Calculated properties

crystal & symmetry & case & experiment & functional & remark & result \\
\hline
melilite-type Sr$_2$MnGe$_2$OS$_6$ & - & indium substitutional on germanium (In$_{\mathrm{Ge}}$), 1 in 8 & undoped Sr2MnGe2OS6 (P-421m): band gap 3.2 eV (powder, diffuse reflectance) & DD-r2SCANH & not the ground state; doubtful: the k-mesh, or the interpolation on it, may be too coarse & calculated maximum gap around the Fermi energy 2.706 eV \\
In$_4$P$_2$AsSb & Cm, #8 & - & - & HSE & - & calculated maximum gap around the Fermi energy 0.398 eV; calculated occupied-unoccupied gap 0.398 eV \\
MgC2 & P42/mnm & Be substituting for Mg, 12.5% Be & - & GGA-PBEsol & doubtful: the cell's symmetry or starting geometry may have kept it from a lower structure & calculated maximum gap around the Fermi energy 2.356 eV; calculated occupied-unoccupied gap 2.356 eV \\
ordered ZnS$_{0.5}$Se$_{0.5}$ & Pm, #6 & bromine substitutional on sulfur (Br$_{\mathrm{S}}$) (site 3 of 3), 1 in 6 & - & HSE & - & calculated maximum gap around the Fermi energy 2.369 eV; calculated occupied-unoccupied gap 0.000 eV \\
K2TlFeO4 & I-4 & Fe-site Ni (Ni_Fe), 1/4 substitution & - & r2SCAN50 & not the ground state & calculated maximum gap around the Fermi energy 5.490 eV; calculated occupied-unoccupied gap 5.490 eV; total magnetic moment per cell 18 μB; maximum local spin moment 4.307 μB \\
kagome-staircase Ni$_3$V$_2$O$_8$ & - & copper substitutional on nickel (Cu$_{\mathrm{Ni}}$) (site 2 of 2), 1 in 6 & undoped Ni3V2O8 (Kagome staircase, commensurate antiferromagnetic state, Cmce): band gap 2.35 eV (single crystal, 1.6 K, optical absorption) & GGA-PBEsol & - & calculated maximum gap around the Fermi energy 0.322 eV; calculated occupied-unoccupied gap 0.000 eV \\
Al$_2$BP$_2$As & P3m1, #156 & selenium substitutional on phosphorus (Se$_{\mathrm{P}}$) (next to 1 B), 1 in 18 & - & HSE & - & calculated maximum gap around the Fermi energy 1.784 eV; calculated occupied-unoccupied gap 0.000 eV \\
Mg2PN3 & Cmc21 & Co substituting for Mg, 1 in 12 & undoped Mg2PN3 (Cmc21): band gap 5.3 eV (powder, N K-edge X-ray emission and absorption spectroscopy) & r2SCAN50 & - & calculated maximum gap around the Fermi energy 7.729 eV; calculated occupied-unoccupied gap 7.729 eV; total magnetic moment per cell 3 μB; maximum local spin moment 2.705 μB \\
ordered WS$_{1.5}$Te$_{0.5}$ & - & selenium substitutional on sulfur (Se$_{\mathrm{S}}$) (site 2 of 3) in a sheet, 4.17% Se & - & r²SCAN & - & calculated maximum gap around the Fermi energy 1.600 eV; calculated occupied-unoccupied gap 1.600 eV \\
K2SrZn2S4 & C2/m & neutral K vacancy, 27-atom cell & - & r²SCAN & doubtful & calculated maximum gap around the Fermi energy 2.901 eV \\
In2SnTeO8 & Cmmm & Sb substituting for Sn, 1 in 4 & - & HSE & - & calculated maximum gap around the Fermi energy 1.941 eV; calculated occupied-unoccupied gap 0.000 eV \\
Zn$_8$S$_3$Se$_4$Te & Pm, #6 & bromine substitutional on sulfur (Br$_{\mathrm{S}}$) (site 1 of 3), 1 in 6 & - & HSE & - & calculated maximum gap around the Fermi energy 1.815 eV; calculated occupied-unoccupied gap 0.000 eV \\